RPBE predicts that RuCo2Si6 in I4/mmm, no. 139 has a volume of 13.7 Å³ per atom.
DFT (LDA) predicts that Ge3Si2C in Imm2, no. 44 (ε_[001] = +1.5%, uniaxial) has a lattice constant a of 3.631 Å, a lattice constant b of 10.87 Å, a lattice constant c of 5.236 Å, a density of 4.599 g/cm³, a mean distance to the nearest neighbour of 2.074 Å and a shortest distance from C to its first shell of neighbours of 1.878 Å.
MACE-MPA-0 (machine-learned potential) predicts that Ga2PCl in P-6m2 (remark: doubtful: it includes the strain energy of another functional's geometry) has a formation energy of -0.35 eV per atom.
GLLB-SC gives SnGeSi10 in Cm, no. 8 (biaxial ε∥ = -2%, (100) plane) a hole mass (harmonic mean over directions) of 0.226 m_e.
RPBE predicts that ferroelectric LiNbO3 in R3c (-1.5% biaxial strain in the (0001) plane) has a volume of 11.2 Å³ per atom. Measurements on unstrained LiNbO3 (R3c) find a volume of 10.55 Å³/atom (diffraction).
DFT (LDA) predicts that Ag3Sn in P-6m2, no. 187 (at 5 gigapascals) has a density of states within about 0.2 eV of the Fermi level of 0.260 states/eV per atom and a mean Fermi velocity of 12.35 10⁵ m/s.
DFT-PBEsol gives HfNbTi2O8 in Cmm2, no. 35 (at 2.5 gigapascals) a largest spin moment on one atom of 0.255 μB.
DFT (LDA) gives Ti2Se in P-3m1 a volume of 16.7 Å³ per atom. In the lab, Ti2Se (Pnnm) shows a volume of 16.46 Å³/atom (diffraction).
DFT-PBE predicts that Ca2LaFeO6 in R-3, no. 148 has a mean electron effective mass of 1.10 electron masses.
DFT-PBEsol predicts that Cu3Al in Pmmn, no. 59 has a density of states within about 0.2 eV of the Fermi level of 0.330 states/eV per atom.
CHGNet 0.3.0 (machine-learned potential) gives hexagonal LaBr3 in P63/m, no. 176 (biaxial ε∥ = +1.2%, (0001) plane) an energy relative to the unstrained cell of 0.445 meV/atom and a mean in-plane stress, positive in tension of 0.176 GPa.
DFT-PBE gives SbAl2NP2 in I-4m2, no. 119 a density of 3.708 g/cm³, a mean distance to the nearest neighbour of 2.227 Å, a lattice constant a of 3.697 Å, a lattice constant c of 16.49 Å and a mean distance from the Sb site to its 4 nearest neighbours of 2.652 Å.
DFT-PBEsol predicts that a 2D form of Sb2Te3 has an ionization potential of 4.84 eV.
LAK predicts that Ti2GeSi3 in C222, no. 21 (sheared by +3.6% between the [010] and [001] axes) has a calculated band gap of 0.00 eV.
revPBE gives Nb5N6 in P63/mcm, no. 193 (biaxial ε∥ = -1.5%, (10-10) plane) a density of states within about 0.4 eV of the Fermi level of 0.283 states/eV per atom.
DFT-PBEsol gives a 2D form of NbMoSe2Te2 (both in-plane lattice constants changed by +1.5%) (remark: doubtful) a work function of 4.95 eV.